1. wurtzite ZnS: DD-r²SCANH computed direct gap E_g,dir 3.909 eV; vs experiment: band gap 3.91 eV (2H, 2 K, gap at Gamma)
2. orthorhombic Mo1 P2 V1 [Imm2]: DFT (r2SCAN) a-axis lattice constant 3.180 angstrom, lattice parameter b 3.196 angstrom, unit cell dimension c 10.87 angstrom, crystallographic density D_x 6.276 g/cm^3, average nearest-neighbour interatomic distance 2.412 angstrom
3. hexagonal Sn2 Ti6 Zn1 [P-62m]: DFT-PBEsol electronic density of states near the Fermi level (within about 0.2 eV) 0.998 states/eV per atom, G_H 55.91 GPa, polycrystalline Young's modulus (Hill) 145.3 GPa, elastic stiffness constant C11 200.9 GPa, elastic stiffness constant C12 89.09 GPa, elastic stiffness constant C13 96.57 GPa
4. orthorhombic Ag1 Cu5 La4 Pt2 [Fmm2]: HISS volume per atom 22 A^3/atom
5. monoclinic At2 Br3 Cl3 I1 Rb3 [Cm]: DFT (r2SCAN) crystallographic density D_x 4.283 g/cm^3, average nearest-neighbour interatomic distance 2.910 angstrom, lattice parameter b 6.309 angstrom, unit cell dimension c 8.471 angstrom, β angle of the conventional unit cell 108.6 degrees, mean Rb-site bond distance (CN = 14) 3.933 angstrom
6. hexagonal C1 Hf1 Sb1 Ti1 [P63mc]: HISS+SOC computed band-gap energy 0.0 eV
7. Zn5S3Se2 [R-3m]: hybrid DFT (HSE06) formation energy -0.6 eV/atom
8. monoclinic Nb1 Si6 Ta1 Zr1 [P2]: DFT-PBEsol frequency of the lowest Γ-point optical mode (negative values denote imaginary frequencies) 109.9 cm^-1, electron-phonon coupling parameter 0.237, electron MFP at 300 K 16.86 nm
9. cubic Fr2 I6 In1 Y1 [Fm-3m]: LDA+SOC volume per atom 46 A^3/atom
10. tetragonal Al1 I4 Na1 [I-4]: hybrid DFT (HSE06) computed direct gap E_g,dir 4.966 eV
11. triclinic Li1 Na3 O6 Sn2 [P1]: DFT (r2SCAN) (remark: doubtful) hole eff. mass (directional harmonic avg.) 2.779 m0
12. quartz (SiO2) [P3221]: DFT-PBEsol a-axis lattice constant 4.958 angstrom, unit cell dimension c 5.453 angstrom, crystallographic density D_x 2.578 g/cm^3, average nearest-neighbour interatomic distance 1.621 angstrom; vs experiment: a = 4.913, c = 5.405 Å (alpha-quartz, powder XRD), density 2.65 g/cm³ (α-quartz (low quartz))
13. orthorhombic Cd1 Ge1 O4 Pb1 [Pmc21]: hybrid DFT (HSE06) formation energy -0.8 eV/atom
14. tetragonal Al1 In2 Y1 [P4/mmm]: DFT-PBEsol G_H 37.97 GPa, polycrystalline Young's modulus (Hill) 95.86 GPa, elastic stiffness constant C11 115.8 GPa, elastic stiffness constant C12 40.00 GPa, elastic stiffness constant C13 44.90 GPa, elastic stiffness constant C33 113.5 GPa
15. scheelite-type ZrGeO4: DFT-PBEsol G_H 92.12 GPa, polycrystalline Young's modulus (Hill) 243.0 GPa, elastic stiffness constant C11 407.1 GPa, elastic stiffness constant C12 174.7 GPa, elastic stiffness constant C13 136.9 GPa
16. trigonal Ge3 Pt2 Si1 [P3m1]: HSE03 (remark: without LO-TO splitting) highest Γ-point phonon frequency 420 cm^-1
17. orthorhombic Ag1 Al3 [Pmmm]: BEEF-vdW volume per atom 17 A^3/atom
18. rhombohedral As1 Ba3 H3 Mg3 Sb2 [R3]: N12 (remark: doubtful: it includes the strain energy of another functional's geometry) alloy formation enthalpy from the P3m1 parent compounds BaMgAsH and BaMgSbH 2.597 meV per atom
19. monoclinic Br1 Cs2 I3 Rb2 [Cm]: DFT-PBEsol electron effective mass 0.34 m0
20. tetragonal Al2 C1 O1 [P-4m2], +1% equibiaxial strain in (001): DFT (r2SCAN) computed band-gap energy 1.6 eV
21. Ag5Li [Pmmm]: r²SCAN+SOC (remark: doubtful: it includes the strain energy of another functional's geometry) formation energy -0.1 eV/atom
22. tetragonal Hf5 Mg1 [P4/mmm]: DFT-PBEsol computed band-gap energy 0.0 eV
23. cubic Hf1 In1 Ni1 Pt1 [F-43m]: DFT (LDA) (remark: doubtful: it includes the strain energy of another functional's geometry) formation energy -0.6 eV/atom
24. monoclinic As1 Mg2 P3 Si2 [C2]: r²SCAN+D4 volume per atom 21 A^3/atom